DFT results

Crystal	Symmetry	System	experiment	Functional	Remark	WF [eV]
ordered RuGe0.5Si0.5	No. 4	(100) face, 14.3 Å film	-	HSE06	-	4.8
NiAs-type manganese monoantimonide	-	(10-10) face, 10.6 Å film	-	PBEsol	-	4.6
Hf4CN	No. 65	(010) face, 15.1 Å film	-	PBE	-	3.4
Heusler Ni2MnSb	-	(110) face, 4.2 Å film	-	RPBE	-	3.9
InLiO (indium lithium oxide)	-	(110) thin film, about 9 Å thick (on the ordered crystal's own axes), with Tl for the outermost In	-	PBE	doubtful	4.2
RuNiSi2 (ruthenium nickel silicide)	No. 4	(001) face, 4.6 Å film	-	PBEsol	-	4.5
marcasite-type ruthenium diantimonide	-	(100) face, 15.0 Å film	-	PBE	-	4.5
HfNCl	-	V substituting for Hf in a sheet, 1 in 8	-	PBE	doubtful	5.4
yttrium (Y)	-	(0001) thin film, about 11 Å thick	-	PBEsol	-	3.3
Ta2NbN3 (tantalum niobium nitride)	No. 190	(10-10) face, 13.6 Å film	-	PBEsol	-	4.6
Sc2InN3 (scandium indium nitride)	No. 12	(100) face, 4.8 Å film	-	PBEsol	-	4.1
LaCuO3 (lanthanum copper oxide)	No. 167	(11-20) face, 8.2 Å film	-	r2SCAN	-	6.3
hcp elemental ruthenium	No. 194	(10-10) face, 11.6 Å film	work function 4.6 eV (single crystal, (10-10) face, recommended from several methods)	AM05	-	4.6
SrFe2O3	Cmmm	(100) surface, 7.7 Å film	-	PBEsol	-	3.1
L12 PdFe3	-	(111) face, 4.3 Å film	-	PBE	-	4.7
Mn-Co compound MnCo2	No. 164	(0001) face, 6.0 Å film	-	MS2	doubtful	4.7
TiNiSi2 (titanium nickel silicide)	No. 31	(100) face, 5.7 Å film	-	r2SCAN	-	4.5
CoZrP2 (cobalt zirconium phosphide)	No. 129	(100) face, 7.2 Å film	-	PBE	-	4.5
ordered Hf0.5Ti0.5C	No. 123	(110) face, 8.9 Å film	-	PBEsol	-	4.2
Nb-W compound NbW	No. 65	(100) face, 4.8 Å film	-	PBE	-	3.7
hafnium nitride iodide (HfNI)	-	Se replacing I in a sheet, 1 in 8	-	PBE	doubtful	5.1
Fe-Ru compound FeRu3	-	(0001) thin film, about 8 Å thick, with Pd for the outermost Fe	-	PBE	doubtful	5.1
Co3NiSi4 (cobalt nickel silicide)	No. 4	(001) face, 8.9 Å film	-	r2SCAN	-	4.7
Ir-Co-Al compound IrCoAl2	-	(110) thin film, about 8 Å thick, with Ti for the outermost Al	-	PBEsol	-	4.7
CsCl-type LiHg	Pm-3m	(110) surface, 11.5 Å film	-	LDA	-	4.0
trigonal tellurium	-	(0001) face, 7.9 Å film	Te (P3121): work function 4.95 eV	PBE+D3(BJ)	-	4.5
Si3CSn2	Imm2	(010) surface, 11.8 Å film	-	rSCAN	-	4.5
MoGeSi	No. 107	(100) face, 8.1 Å film	-	PBEsol	-	4.8
titanium monosilicide (TiSi)	No. 65	(010) face, 8.2 Å film	-	LDA	-	3.8
ordered Hf0.5Ti0.5N	No. 164	(10-10) face, 10.7 Å film	-	PBE	-	4.0
NiCuAl	I4mm	(100) surface, 4.4 Å film	-	LDA	-	4.7
ScGe2SbS5	No. 156	atomically thin sheet, 2 layers	-	rev-vdW-DF2	doubtful	6.6